formula  space group  case  theory  remark  result  observed
Ta5Rh  P4/mmm  -  HSE06 hybrid DFT  -  N(E) within ~0.4 eV of EF 0.648 states/eV per atom  -
cubic Ba₂UCoO₆  Fm3̄m  -  PBEsol+U  doubtful  N(E) within ~0.4 eV of EF 0.397 states/eV per atom; spin polarization ratio near the Fermi energy -86.92 %  -
orthorhombic Sc₆CoAg₂  Amm2  -  r2SCAN+rVV10  -  N(E) within ~0.4 eV of EF 1.323 states/eV per atom  -
Sc5RuPd4  P4/mmm  neutral Pd vacancy (site 2 of 2), 40-atom cell  r2SCAN+D3(BJ)  -  N(E) within ~0.4 eV of EF 0.577 states/eV per atom  -
Sc2AgGa  P4/mmm  neutral Ag-on-Ga antisite, 32-atom cell  HSE06 hybrid DFT  -  N(E) within ~0.4 eV of EF 0.512 states/eV per atom  -
InAuNiSn  C2/m  (010) surface, 4.1 Å film  vdW-DF-cx  -  E_vac − EF 4.21 eV  -
WMoC  P-3m1  (10-10) surface, 10.5 Å film  DFT (PBEsol)  -  surface energy 3.39 J/m²  -
(010)-oriented orthorhombic La₂Cu₂O₅ surface  Pbam  d_slab = 15.6 Å  HSE06 hybrid DFT  -  E_vac − EF 3.99 eV  -
tetragonal LaNi₄Si₂  I4/mcm  -  DFT (PBEsol)  -  bulk modulus B 164 GPa  -
trigonal CoPdNi  P3m1  -  DFT (PBEsol)  -  bulk modulus B 218 GPa  -
tetragonal YTaGe  P4/nmm  -  r2SCAN meta-GGA  -  N(E) within ~0.4 eV of EF 0.696 states/eV per atom  -
HgTe  P3221  Mg substituting for Hg, 1 in 12  HSE06 hybrid DFT  -  calculated largest energy gap near the Fermi level 1.260 eV; calculated HOMO-LUMO gap 1.260 eV  undoped HgTe (F-43m): band gap = 0 eV (a semimetal, at an unstated temperature)